cubic PbZrO3 [Pm-3m]
functional: hybrid DFT (HSE06)
mean atomic volume: 14.3 Å^3/atom
observed: PbZrO3 (Pbam): volume 14.25 Å³/atom (300 K, diffraction)

La₁₆VSi₁₁ [P-4]
functional: DFT (PBEsol)
mean atomic volume: 27.3 Å^3/atom

MnAlCl₆ [C2]
functional: r²SCAN+rVV10
mean atomic volume: 22.6 Å^3/atom

Ba₈GeW₁₆O₅₁(TeO₃)₇ [Cm]
functional: DFT (r2SCAN)
mean atomic volume: 14.8 Å^3/atom

Zr₂PbC MAX phase
functional: DFT (r2SCAN)
mean atomic volume: 18.7 Å^3/atom

ordered ZnSe₀.₅S₀.₅ [I-42d]
functional: DFT (r2SCAN)
mean atomic volume: 21.1 Å^3/atom

Y15TiGe16O56 [Cm]
functional: DFT (r2SCAN)
mean atomic volume: 11.0 Å^3/atom

MgGa₂SnN₄ [Pc]
functional: DFT (r2SCAN)
mean atomic volume: 12.6 Å^3/atom

LaAgTiO₄ [P4/nmm]
functional: HSEsol
mean atomic volume: 12.9 Å^3/atom
observed: volume 13.31 Å³/atom (diffraction)

ZrTiAl [P6₃/mmc]
functional: DFT (r2SCAN)
mean atomic volume: 18.6 Å^3/atom

LiGaO2 [Pna21]
functional: r²SCAN+rVV10
mean atomic volume: 10.6 Å^3/atom
observed: volume 10.75 Å³/atom (diffraction)

PtCu₂₄Al₇ [Imm2]
functional: DFT (r2SCAN)
mean atomic volume: 12.1 Å^3/atom

Na₃AuGe₄ [Pmmn]
functional: DFT (r2SCAN)
mean atomic volume: 24.1 Å^3/atom

Ca₃Bi₂Ge₃O₁₂ [Ia-3d]
functional: r²SCANh
mean atomic volume: 13.6 Å^3/atom

AgSn₂Se₃ [C2/m]
functional: r²SCAN+rVV10
mean atomic volume: 24.0 Å^3/atom

ScRe2O6 [P21/c]
functional: r²SCAN+rVV10
mean atomic volume: 11.1 Å^3/atom

Rh₆Ga₁₉ [C2/m]
functional: DFT (r2SCAN)
mean atomic volume: 16.0 Å^3/atom

Sc₃TiN₄ [Cmmm]
functional: r²SCAN+rVV10
mean atomic volume: 10.7 Å^3/atom

CeCuZnP₂ [P3m1]
functional: DFT (r2SCAN)
mean atomic volume: 18.9 Å^3/atom

Al₂Si₂O₇ [C2/c]
functional: r²SCAN+rVV10
mean atomic volume: 10.4 Å^3/atom

Zr36TaGe17N18 [P-6m2]
functional: DFT (r2SCAN)
mean atomic volume: 15.9 Å^3/atom

smithsonite (ZnCO₃) [R-3c]
functional: HSEsol
mean atomic volume: 9.1 Å^3/atom
observed: volume 9.39 Å³/atom (diffraction)

MnSn₂I₆ [C2/m]
functional: optB88-vdW
mean atomic volume: 35.9 Å^3/atom

Pb₂Ir₂O₇ pyrochlore
functional: DFT (r2SCAN)
mean atomic volume: 12.3 Å^3/atom